## Ag2TiSeTe2 [Cmc21]
PET-OMat-S (machine-learned potential) results
shear modulus (Hill average): 8.07 GPa
Young's modulus (Hill average): 22.62 GPa
Poisson's ratio (Hill average): 0.402
longitudinal speed of sound in a polycrystal: 2.986 km/s
transverse speed of sound in a polycrystal: 1.210 km/s
elastic Debye temperature: 131.2 K

## sodium gold oxide (Na3AuO) [Pm-3m]
DFT-LDA results
shear modulus (Hill average): 24.56 GPa
Young's modulus (Hill average): 61.52 GPa
elastic constant C11: 83.49 GPa
elastic constant C12: 20.32 GPa
elastic constant C44: 20.75 GPa

## intermetallic MgRhPtAu [Pmmm]
PET-MAD-S 1.6 (machine-learned potential) results
shear modulus (Hill average): 74.48 GPa
Young's modulus (Hill average): 193.5 GPa
Poisson's ratio (Hill average): 0.299
longitudinal speed of sound in a polycrystal: 4.300 km/s
transverse speed of sound in a polycrystal: 2.302 km/s
elastic Debye temperature: 308.1 K

## SrCd2As2O8 [R-3]
GGA-PBEsol results
shear modulus (Hill average): 22.99 GPa
Young's modulus (Hill average): 63.57 GPa
elastic constant C11: 151.2 GPa
elastic constant C12: 95.30 GPa
elastic constant C13: 65.62 GPa
elastic constant C33: 95.84 GPa

## intermetallic Pd3Al [P4/mbm]
EAM (force field) results
remark: doubtful
shear modulus (Hill average): 43.23 GPa
Young's modulus (Hill average): 118.5 GPa
elastic constant C11: 188.5 GPa
elastic constant C12: 134.9 GPa
elastic constant C44: 59.62 GPa
Poisson's ratio (Hill average): 0.371

## LiHfNO [Pmmn]
MACE-MPA-0+D3(BJ) (machine-learned potential) results
remark: doubtful: the cell is unstable against strain in DFT
shear modulus (Hill average): 103.0 GPa
Young's modulus (Hill average): 253.7 GPa
Poisson's ratio (Hill average): 0.231
longitudinal speed of sound in a polycrystal: 5.867 km/s
transverse speed of sound in a polycrystal: 3.470 km/s
elastic Debye temperature: 523.5 K

## Ga5AlP4As2 [P3m1]
PET-OMat-S (machine-learned potential) results
shear modulus (Hill average): 40.46 GPa
Young's modulus (Hill average): 99.92 GPa
elastic constant C11: 120.6 GPa
elastic constant C12: 34.69 GPa
elastic constant C13: 27.59 GPa
elastic constant C33: 144.6 GPa

## CsRbAlGaS4 [C2]
PET-OMAD-S (machine-learned potential) results
shear modulus (Hill average): 7.71 GPa
Young's modulus (Hill average): 19.82 GPa
highest zone-centre vibration of the computed cell: 465.9 cm⁻¹
energy of mixing from CsRbAl2S4 and CsRbGa2S4 in the C2 structure: -0.586 meV/atom
Poisson's ratio (Hill average): 0.285
longitudinal speed of sound in a polycrystal: 2.847 km/s

## lithium lutetium silver phosphide (LiLuAg2P2) [P-3m1]
GGA-PBEsol results
shear modulus (Hill average): 37.80 GPa
Young's modulus (Hill average): 99.70 GPa
elastic constant C11: 184.1 GPa
elastic constant C12: 75.37 GPa
elastic constant C13: 47.93 GPa
elastic constant C33: 133.0 GPa

## CaLaZnNbO6 [P1]
GGA-PBEsol results
shear modulus (Hill average): 52.89 GPa
Young's modulus (Hill average): 142.2 GPa
Poisson's ratio (Hill average): 0.345
longitudinal speed of sound in a polycrystal: 6.170 km/s
transverse speed of sound in a polycrystal: 3.005 km/s

## intermetallic La2ZnCu [Amm2]
PET-OMat-S (machine-learned potential) results
shear modulus (Hill average): 10.01 GPa
Young's modulus (Hill average): 27.84 GPa
Poisson's ratio (Hill average): 0.391
longitudinal speed of sound in a polycrystal: 2.933 km/s
transverse speed of sound in a polycrystal: 1.240 km/s
elastic Debye temperature: 141.0 K

## intermetallic ZrRuFePb [F-43m]
HSE06 hybrid DFT results
shear modulus (Hill average): 106.2 GPa
Young's modulus (Hill average): 267.5 GPa
elastic constant C11: 312.2 GPa
elastic constant C12: 121.4 GPa
elastic constant C44: 114.1 GPa
Poisson's ratio (Hill average): 0.259

## TaNbMo6 [P4/mmm]
PET-OMat-S (machine-learned potential) results
shear modulus (Hill average): 94.35 GPa
Young's modulus (Hill average): 249.4 GPa
elastic constant C11: 352.7 GPa
elastic constant C12: 196.9 GPa
elastic constant C13: 149.7 GPa
elastic constant C33: 400.9 GPa

## MgO [Cmc21]
PET-OMAD-S (machine-learned potential) results
shear modulus (Hill average): 41.52 GPa
Young's modulus (Hill average): 111.2 GPa
highest zone-centre vibration of the computed cell: 539.4 cm⁻¹
Poisson's ratio (Hill average): 0.339
longitudinal speed of sound in a polycrystal: 7.780 km/s
transverse speed of sound in a polycrystal: 3.842 km/s
experiment: MgO (Fm-3m): Young's modulus 303.4 GPa (ceramic); MgO (cubic, Fm-3m): Poisson's ratio 0.175 (polycrystal, 293 K); MgO (periclase, Fm-3m): transverse speed of sound 6.05 km/s (298 K, isotropic aggregate (VRH)); MgO (rock salt, Fm-3m): shear modulus 130.3 GPa (single crystal, 300 K, Brillouin light scattering with XRD), longitudinal speed of sound 9.67 km/s (300 K, Hill average of single-crystal constants, ultrasonic pulse)

## Pt2Al [Cmc21]
EAM (force field) results
remark: doubtful: it relaxed to a cell whose proportions differ from the given one's by over 8%
shear modulus (Hill average): 35.48 GPa
Young's modulus (Hill average): 100.0 GPa
Poisson's ratio (Hill average): 0.409
longitudinal speed of sound in a polycrystal: 3.932 km/s
transverse speed of sound in a polycrystal: 1.542 km/s
elastic Debye temperature: 208.8 K

## HgZn2Se3 [Cc]
PET-OMat-S (machine-learned potential) results
shear modulus (Hill average): 21.99 GPa
Young's modulus (Hill average): 57.58 GPa
Poisson's ratio (Hill average): 0.309
longitudinal speed of sound in a polycrystal: 3.613 km/s
transverse speed of sound in a polycrystal: 1.899 km/s
elastic Debye temperature: 214.0 K